Simulation summary

rhombohedral perovskite potassium niobium oxide, biaxial ε_∥ = +1.6%, (0001) plane by PBE → cell parameter a 5.827 angstrom, c-axis length 7.015 angstrom, calculated density 4.347 g/cm3, mean nearest-neighbor separation 2.068 angstrom, shortest bond length from O to its first coordination sphere 1.889 angstrom, maximum first-shell bond length around oxygen 1.889 angstrom; vs lab value: unstrained KNbO3 (perovskite type): density = 4.62 g/cm³ (X-ray cell volume)
bcc potassium metal by PBE+D3(BJ) → c44 3.10 GPa, ν_VRH 0.341, polycrystalline longitudinal sound velocity 2.547 km s⁻¹, v_t (polycrystal) 1.252 km s⁻¹, θ_D from elastic constants 102.2 K; vs lab value: C44 = 1.88 GPa (bcc, single crystal, 295 K, adiabatic), Poisson's ratio = 0.35 (bcc), longitudinal speed of sound = 2.47 km/s (293 K), transverse speed of sound = 1230 m/s (at 12 MHz), Debye temperature = 91 K (low-temperature value)
HfZrTiN3 (P3m1) by LDA → enthalpy of formation -2.20 eV per atom
TaSbO5 (Cmcm) by SevenNet-l3i5 (machine-learned potential) → enthalpy of formation -1.89 eV per atom
Sb2SSeI2 (Pmn2_1), +3.6% [100]/[001] shear strain by PBEsol+D3 → average electron effective mass 0.31 mₑ
NaLaZr2O6 (Pmma), Pmma configuration, 67% heteroatomic pairs by LAK → calculated bandgap energy 4.30 eV
hcp Pd (P63/mmc) by PBE → N(E) within ~0.2 eV of E_F 2.449 states/eV per atom, ⟨v_F⟩ 2.358 10⁵ m/s
Ca2TiGeN4 (I-4) by PBE → average electron effective mass 0.91 mₑ
ordered In0.5Ga0.5Sb (P3m1), biaxial ε_∥ = -2.4%, (10-10) plane by LDA → elastic strain energy 11.47 meV/atom, mean in-plane stress σ_∥ (positive = tensile) -2.480 GPa
ordered W0.5Mo0.5S2 (P-3m1) by rev-vdW-DF2 → calculated density 6.292 g/cm3, mean nearest-neighbor separation 2.413 angstrom, cell parameter a 3.170 angstrom, c-axis length 24.75 angstrom, ⟨d⟩ from the S site to its 3 NNs 2.413 angstrom
KNbS3 (R3m) by revPBE → average electron effective mass 0.50 mₑ
Ca2ZrSnO6 (P4/mmm) by SCAN (remark: doubtful: it includes the strain energy of another functional's geometry) → enthalpy of formation -2.94 eV per atom
ordered Zr0.25Hf0.75O2 (Pmm2) by MACE-MPA-0 (machine-learned potential) → enthalpy of formation -3.55 eV per atom
Ge3Hf3N8 (Pm) by PBEsol → V/N 14.2 Å^3/atom
chalcopyrite zinc germanium diarsenide by CHGNet 0.3.0 (machine-learned potential) → V/N 23.8 Å^3/atom; vs lab value: volume = 22.40 Å³/atom (diffraction)
ordered InGa0.5Al0.5O3 (Cm), biaxial ε_∥ = +1%, (100) plane by PBE → average electron effective mass 0.22 mₑ
CaCuOS (Pmmm) by PBE (remark: doubtful) → N(E) within ~0.2 eV of E_F 0.255 states/eV per atom
NaCuH2O2 (C2) by PBEsol → average electron effective mass 1.08 mₑ
NaLiH2 (P4/mmm), -1% biaxial strain in the (001) plane by PBEsol (remark: doubtful) → average electron effective mass 0.45 mₑ
carborundum (SiC) (P6_3/mmc) by PBEsol → isotropic shear modulus μ (Hill approximation) 154.3 GPa, aggregate Young's modulus Y (VRH) 368.4 GPa, c11 471.7 GPa, c12 92.06 GPa, c13 38.15 GPa; vs lab value: SiC (6H, P63mc): Young's modulus = 401 GPa (ceramic, sintered with 0.6 wt% B and 2 wt% C, 1.9% porosity, 96% 6H, flexure with strain gages); SiC (phase not stated): shear modulus = 183 GPa (ceramic, pressureless sintered, density 3163 kg/m3)
Ta2NbRu3 (P4/mmm), biaxial ε_∥ = -3%, (001) plane by PBE → lattice strain Δd/d_0 of the (001) planes 3.479 %
L12 NbCo3 (Pm-3m) by PBE → bulk modulus K 239 GPa
ordered Hf0.25Zr0.75O2 (Pmm2), under uniaxial strain of -1.6% in the [010] direction by PBEsol → average electron effective mass 0.80 mₑ
Pb2SnTiO6 (P4/mmm) by HSE06 → calculated bandgap energy 3.03 eV
Al3As2Sb (P3m1), biaxial ε_∥ = -4.5%, (11-20) plane by PBE → wavenumber of the lowest-lying optical phonon at the Brillouin zone centre (negative if imaginary) 43.54 cm-1
MgCr2Te4 (Fd-3m), at 5 GPa by HSE06 → maximum atom-resolved spin moment 3.332 Bohr magnetons
ZrSnSe4 (I-4) by SevenNet-0 (machine-learned potential) (remark: without LO-TO splitting) → maximum zone-center phonon frequency (no LO-TO splitting) 234 cm-1
Mg4SeTe3 (P3m1), -1.5% biaxial strain in the (0001) plane by HSE06@PBE → calculated minimum vertical band gap 2.832 eV
ZrSSe (P3m1) by rev-vdW-DF2 → calculated bandgap energy 0.48 eV; vs lab value: ZrSSe (P-3m1): band gap = 1.46 eV (single crystal, n-type, approximate)
In2GaPAs2 (P-4m2), +2% biaxial strain in the (001) plane by PBEsol → lattice strain Δd/d_0 of the (001) planes -2.083 %
ZrNbN2 (P-6m2), biaxial ε_∥ = +0.5%, (0001) plane by r2SCAN → V/N 11.5 Å^3/atom
FeNiSi2 (Pmn2_1) by PBEsol (remark: doubtful) → N(E) within ~0.2 eV of E_F 0.156 states/eV per atom